r²SCAN, for the best-conducting or the mean polarisation run on rhombohedral lithium copper silicide Li₁₅Cu₈Si₈ (space group R-3m) finished: lowest plasmon energy for the most conductive or the average polarisation = 2.24 eV
r²SCAN+rVV10 run on β-V₂O₅ finished: calculated E_g (direct) = 2.11 eV; vs lab value: V2O5 (Pmmn): smallest direct gap = 2.3 eV (powder, diffuse reflectance)
Boltzmann equation in PET-MAD, on a structure that the potential relaxed and DFT didn't run on monoclinic sodium calcium iodide Na₂Ca₅I₁₂ (space group C2/m), temperature: 300 finished: mean lattice thermal conductivity κ_L at 300 K (BTE, machine learning potential) = 0.36 W/(m K), largest principal value of the lattice thermal conductivity tensor at 300 K (machine learning interatomic potential, phonon BTE) = 0.52 W/(m K), lattice thermal conductivity along the least conductive direction at 300 K (BTE, machine-learned potential) = 0.16 W/(m K), max-to-min anisotropy ratio of the phonon thermal conductivity at 300 K from BTE calculations with a machine-learned force field = 3.26, average lattice thermal conductivity without isotope scattering at 300 K from the Boltzmann transport equation with a machine-learned interatomic potential = 0.36 W/(m K), average phonon linewidth as a percentage of frequency at 300 K from a BTE calculation with a machine learning potential (MLP) = 6.3 %
PBEsol run on hexagonal Mg-Al compound Mg₂Al (space group P-62m) finished: calculated band gap E_g = 0.00 eV
r2SCAN run on rhombohedral potassium thallium silver fluoride K₂TlAgF₆ (space group R3) finished: formation energy from the elements = -2.26 eV per atom
Boltzmann transport at a constant relaxation time (r²SCAN's bands fitted to HSE06's, with spin-orbit coupling) run on PbTe (space group P63/mmc), temperature: 600, bands: hse06, doping: 20 finished: constant-relaxation-time thermoelectric power for 10²⁰ holes/cm³ at 600 K = 201 μV K⁻¹, conductivity effective mass at a hole concentration of 10²⁰ cm⁻³ and 600 K = 0.39 m_e, Fermi surface complexity factor at 600 K for a hole concentration of 10²⁰ cm⁻³ = 4.3, (S²σ)_max for hole doping (CRTA, τ = 10 fs, T = 600 K) = 74.4 μW/(cm K²), (S²σ)_max for hole doping along the highest-PF axis (CRTA, τ = 10 fs, T = 600 K) = 184.2 μW/(cm K²), peak σS² along the most favourable axis relative to σS² along the least favourable axis at equal p-type doping (600 K) = 7.6
r2SCAN run on tetragonal silver zinc indium selenide AgZn₂InSe₄ (space group I-42m) finished: static relative permittivity ε_s entering the polaron model = 10.4
a learned potential, harmonic, on a structure that the potential relaxed and DFT didn't run on hexagonal Sc-Mg-Rh-Pd compound Sc₃Mg₃RhPd₂ (space group P-62m) finished: frequency of the softest zone-centre optic mode with a machine-learning interatomic potential (negative when imaginary) = 88 cm⁻¹, MLIP highest zone-center phonon frequency without the non-analytical correction = 329 cm⁻¹, lowest cell-doubling zone-boundary phonon frequency (MLIP, imaginary modes shown as negative) = 25 cm⁻¹, imaginary soft-mode frequency from an ML potential (most negative value, 0 if none) = 0 cm⁻¹, maximum phonon frequency (machine-learning potential) = 329 cm⁻¹, average phonon frequency from a machine-learning interatomic potential = 171 cm⁻¹
r2SCAN run on rhombohedral sodium lithium antimonide NaLi₂Sb (space group R3m) (remark: without LO-TO splitting) finished: highest Γ-point phonon frequency = 368 cm⁻¹
r2SCAN run on NaPtSi3 (space group I4mm) finished: atomic volume = 17.2 Å3/atom
r²SCAN+rVV10 run on CaLa2S4 (space group I-42d) finished: formation energy from the elements = -2.52 eV per atom
r2SCAN run on monoclinic Ra₂Pb(BO₃)₂ (space group C2/m) finished: atomic volume = 15.7 Å3/atom